Formula	Symmetry	Case	Functional	Remark	Result	lab value
Ag1 In1 O8 S2	C2/m	-	GAM	-	calculated band gap 2.80 eV	-
O1 Zr3	R-3c	-	r2SCAN	-	lattice constant a 5.657 Å; lattice constant c 15.58 Å	a = 5.63, c = 15.592 Å (diffraction)
Nb1 Ni1 Rh1	Amm2	(100) facet, slab thickness = 13.5 Å	PBEsol	-	surface energy 2.63 J/m²	-
Lu4CO3	Pm-3m	-	r2SCAN	-	density of states within about 0.4 eV of the Fermi level 0.246 states/eV per atom	-
Rb2 Sn1 Sr1 Te4	I-42m	(001) facet, slab thickness = 11.9 Å	PBEsol	-	ionization potential 5.07 eV	-
Mg2CrAl3S8	R-3m	neutral Mg-on-Al antisite, 28-atom cell	TPSS	-	net spin moment of the cell 5 μB; largest spin moment on one atom 2.715 μB	-
Ag1 Mn1 Zn1	P4/nmm	(100) facet, slab thickness = 4.2 Å	LDA	doubtful: the cell's symmetry or starting geometry may have kept it from a lower structure	density of states within about 0.2 eV of the Fermi level 0.523 states/eV per atom; spin polarisation near the Fermi level -4.70 %; largest spin moment on one atom 1.425 μB	-
Al1 Au5 Mg4	P4/mmm	(110) facet, slab thickness = 9.2 Å	r²SCAN+D3(BJ)-ATM	-	density of states within about 0.2 eV of the Fermi level 0.308 states/eV per atom	-
ordered Rb0.5Li0.5Br	Immm	(100) facet, slab thickness = 8.5 Å	r²SCAN+D3(BJ)	-	surface energy 0.33 J/m²	-
Co1 Ga1 Ge1 Ru1	F-43m	-	r²SCAN+rVV10	-	energy of formation -0.16 eV per atom	-
Mn3 Rh1 Te8	R-3m	nanosheet, 1-layer	PBEsol+SOC	-	density of states within about 0.2 eV of the Fermi level 0.438 states/eV per atom; largest spin moment on one atom 3.019 μB; largest orbital moment on one atom, in size 0.066 μB	-
NaSr3TaO6	R-3c	neutral Na vacancy, 44-atom cell, from the pure elements	vdW-DF2	doubtful: it includes the strain energy of another functional's geometry	defect formation energy 3.23 eV	-
FeCo2Si	Fm-3m	-	MS2	-	net moment 1.44 μB per atom	saturation moment per atom 1.5 μB (L2_1, 5 K, bulk, prepared at 1000 C)
Cs1 F6 Hg1 Li1	P312	(11-20) facet, slab thickness = 8.2 Å	r2SCAN	doubtful: the cells may differ in a second way, such as a distortion that only some of them made, so their differences needn't come from the stated change	ionization potential 7.70 eV	-
In2ZrTe3	C2/m	(010) surface, 12.8 Å film	vdW-DF-cx	-	electron affinity 4.44 eV	-
ordered Mg0.5Cd0.5S	P3m1	-	HSE06	-	lattice constant a 4.099 Å; lattice constant c 13.23 Å	-
Ba1 Ga4 Sr1 Te8	C222	-	PBEsol	-	shear modulus (Hill average) 15.14 GPa; Young's modulus (Hill average) 37.86 GPa; highest zone-centre vibration of the computed cell 236.4 cm⁻¹; energy of mixing from SrGa2Te4 and BaGa2Te4 in the Cccm structure 1.203 meV/atom; Poisson's ratio (Hill average) 0.250; longitudinal speed of sound in a polycrystal 2.876 km/s	-
Cl1 Ni6 O20 V6	C2	-	PBEsol+DMFT	-	largest lasting moment of a d shell in the paramagnet 1.876 μB; largest instantaneous moment of a d shell 1.917 μB	-
Cu1 Ni1 P2 Sr2	P-6m2	(11-20) facet, slab thickness = 5.9 Å	HSE06	doubtful	work function 3.17 eV	-
Ca2 Mg1 S3	P-3m1	P replacing S (next to 6 Ca), substitution level 1/12	r2SCAN	doubtful	largest spin moment on one atom 0.559 μB	-
MgIr4	I4/m	(110) surface, 8.6 Å film	LDA	-	density of states within about 0.2 eV of the Fermi level 1.034 states/eV per atom	-
Ca1 P2 Pd4	P4_2/mnm	-	PBEsol	-	density of states within about 0.4 eV of the Fermi level 0.499 states/eV per atom	-
C1 Ge3 Y5	P6_3/mcm	Sn replacing Ge, 16.7% Sn doping	r2SCAN	-	density of states within about 0.4 eV of the Fermi level 0.445 states/eV per atom	-
ilmenite-type nickel titanium oxide	-	Ru replacing Ni, substitution level 1/8	PBEsol	not the ground state	calculated widest gap near the Fermi level 0.276 eV; calculated gap between filled and empty levels 0.109 eV	-
α-thorium(IV) chloride	-	-	HISS+SOC	-	calculated band gap 6.08 eV	-
K1 Rb1 Se5	Cm	(010) facet, slab thickness = 12.6 Å	PBEsol	-	electron affinity 3.71 eV	-
F3 Pb1	Fm-3m	(001) facet, slab thickness = 13.5 Å	PBEsol	-	calculated smallest direct gap 2.233 eV	-
L12 Ni3Fe	Pm-3m	-	LDA	-	density of states within about 0.4 eV of the Fermi level 1.031 states/eV per atom; spin polarisation near the Fermi level -54.62 %; largest spin moment on one atom 2.735 μB	ordered moment 2.97 μB (Cu3Au type (L1_2), for Fe, 298 K, neutron diffraction and magnetization)
MoOCl3	P21/c	-	r²SCAN+rVV10	-	lattice constant a 5.650 Å; lattice constant b 13.39 Å; lattice constant c 6.021 Å	-
Pd1 Pt14 W1	P4/mmm	neutral Pd antisite on the Pt site (site 3 of 5), calculated in a cell of 32 atoms	BEEF-vdW	-	density of states within about 0.4 eV of the Fermi level 1.296 states/eV per atom	-
inverse Heusler Mn2CoGa	F-43m	(110) facet, slab thickness = 4.0 Å	PBEsol	-	surface energy 2.45 J/m²	-
Ge	P43212	Br substituting for Ge (site 1 of 2), 1 in 48	r2SCAN	-	substitution energy 1.30 eV	-